DFT results

* Cu2CdSiSe4 (Pmn21), +3% uniaxial strain along [010]: HSE06 hybrid DFT lowest ω_opt(Γ) (< 0 if imaginary) 43.81 cm-1
* HfTiN2O (I4mm): GLLB-SC calculated minimum direct energy gap 2.720 eV
* ZnO (F-43m), +1.6% biaxial strain in the (110) plane, other dimensions held: GLLB-SC calculated E_gap 2.10 eV; vs expt.: unstrained ZnO (zinc blende, F-43m): band gap = 3.27 eV
* Al1 Ga1 Sr1 Te4 (No. 125): mBEEF volume per atom 34.6 Å³/atom
* Ca1 Cd2 Cs2 Te4 (No. 12): PET-MAD-S 1.6 (machine-learned potential) volume per atom 38.4 Å³/atom
* BaLaFeO4 (I4mm): DFT (PBEsol) net magnetic moment μ 0.49 μB/atom
* Au1 Mg1 Ta2 (No. 123), on the lattice of Ta2AuAl: r2SCAN meta-GGA (remark: doubtful) phonon resistivity ρph perpendicular to c at T = 300 K 15.38 μΩ·cm, e-ph resistivity at 300 K (I ∥ c) 34.51 μΩ·cm, electron-phonon mass enhancement parameter λ 0.516, 300 K electron mean free path 6.534 nm
* Cu1 Ir1 Rh1 Si1 (No. 216): HSE06 hybrid DFT lowest ω_opt(Γ) (< 0 if imaginary) 184.2 cm-1
* N1 Ni1 Ti3 (No. 63), on the lattice of Zr3NiN: DFT (PBEsol) calculated E_gap 0.00 eV
* KLiMg2Bi2 (P4mm): DFT-LDA volume per atom 29.4 Å³/atom
* As1 Cl6 K2 Tl1 (No. 146), -0.8% biaxial strain in the (11-20) plane: r2SCAN meta-GGA lowest ω_opt(Γ) (< 0 if imaginary) 42.92 cm-1
* Mn1 Sn1 Sr1 (No. 129), on the lattice of BaMnSn: rVV10 highest zone-center phonon frequency of the computed cell 165.3 cm-1, maximum spin magnetic moment on a single atom 3.957 Bohr magnetons
* Al3 Cd2 La6 Zn1 (No. 65): HSE06 hybrid DFT volume per atom 28.6 Å³/atom
* Al1 Te1 (No. 160), at 8 GPa: DFT-LDA volume per atom 25.5 Å³/atom
* Ca1 Ge1 Ir2 Ti1 (No. 119): DFT (PBEsol) E_f -0.65 eV atom⁻¹
* rhombohedral ZnIn2S4 (No. 160), +0.5% biaxial strain in the (0001) plane: TASK calculated minimum direct energy gap 1.061 eV; vs expt.: unstrained ZnIn2S4 (R3m): band gap = 2.99 eV (single crystal, 91 K, optical absorption)